{"formula": "monoclinic Hf2O3 (hafnium sesquioxide)", "sg": "No. 12", "case": "[010] axis strained uniaxially by +1.5%", "xc": "r2SCAN meta-GGA", "maximum first-shell bond length around hafnium [Å]": 2.232, "average strain perpendicular to the loading direction [%]": -0.541}
{"formula": "tetragonal USb2 (uranium diantimonide)", "sg": "No. 129", "xc": "r2SCAN meta-GGA", "average DOS within approximately ±0.4 eV of the Fermi level [states/eV per atom]": 0.871, "maximum local spin moment [μ_B]": 2.117, "expt.": "ordered moment 1.9 μB (single crystal, for U, elastic neutron scattering)"}
{"formula": "tetragonal ScNiBi2", "sg": "No. 129", "xc": "HSE06 hybrid DFT", "calculated band gap [eV]": 0.00}
{"formula": "Zn7STe6", "sg": "I-4m2", "xc": "PET-OMat-S (machine-learned potential)", "remark": "without LO-TO splitting", "top zone-centre optical mode [cm^-1]": 255}
{"formula": "orthorhombic Ag2Co5Cu", "sg": "No. 65", "xc": "PET-OMat-S (machine-learned potential)", "shear modulus (VRH average) [GPa]": 49.80, "Young's modulus E in the Hill approximation [GPa]": 134.8, "Voigt-Reuss-Hill Poisson ratio ν_VRH": 0.353, "polycrystalline longitudinal sound velocity [km s⁻¹]": 4.848, "speed of sound (shear waves, polycrystal) [km s⁻¹]": 2.309, "Debye temperature Θ_D from the average sound velocity [K]": 330.9}
{"formula": "orthorhombic Cs2AuBi", "sg": "No. 63", "xc": "HSE06 hybrid DFT", "calculated band gap [eV]": 1.34}
{"formula": "monoclinic ordered Zn0.375Hg0.625Se0.5Te0.5", "sg": "No. 8", "case": "Cm-type order, 58% pairs of dissimilar atoms", "xc": "DFT (PBEsol)", "calculated band gap [eV]": 0.00}
{"formula": "orthorhombic Ta2Zn3Al3", "sg": "No. 47", "case": "cell parameters taken from Hf2Zn3Al3", "xc": "r2SCAN meta-GGA", "average DOS within approximately ±0.2 eV of the Fermi level [states/eV per atom]": 0.318}
{"formula": "orthorhombic CTe2 (carbon ditelluride)", "sg": "No. 60", "case": "(001) biaxial strain, ε = +0.8%", "xc": "rVV10", "remark": "doubtful", "m_h* (harmonic average over directions) [m_e]": 0.324}
{"formula": "hexagonal NiAuCo3In", "sg": "No. 187", "xc": "DFT (PBEsol)", "average DOS within approximately ±0.2 eV of the Fermi level [states/eV per atom]": 1.205, "electron spin polarization in an energy window around E_F [%]": -67.54, "maximum local spin moment [μ_B]": 1.749}
{"formula": "trigonal In2P2SnO8", "sg": "No. 147", "xc": "rev-vdW-DF2", "average volume per atom [Å³/atom]": 16.1}
{"formula": "rhombohedral La2GeBr2", "sg": "No. 166", "xc": "HSE06+D3", "average electron effective mass [m_e]": 0.39}